Calculated properties

## TeSe5(100) (C2)
r²SCAN+rVV10 results
VBM depth below vacuum: 5.31 eV

## Li3VSe4(001) (I-42m)
DFT (r2SCAN) results
VBM depth below vacuum: 6.43 eV

## MgSnP2(010) (Pna2_1)
DFT (r2SCAN) results
VBM depth below vacuum: 5.66 eV

## K2CuNbSe4 (Fddd), (001) surface
r²SCAN+rVV10 results
VBM depth below vacuum: 4.54 eV

## Ba3ZnO4(010) (Pmc2_1)
DFT (r2SCAN) results
VBM depth below vacuum: 3.47 eV

## ZrSe2 (I41/amd), (101) surface
DFT (r2SCAN) results
VBM depth below vacuum: 5.95 eV
experimental value: ZrSe2 (P-3m1): ionisation energy 6.12 eV (single crystal, (001) face, photoemission)

## (CO2)2(SO3) (P2_1), (10-3) face
r²SCAN+rVV10 results
VBM depth below vacuum: 8.62 eV

## Ta2O5(10-10) (P6_3/mmc)
DFT (r2SCAN) results
VBM depth below vacuum: 7.50 eV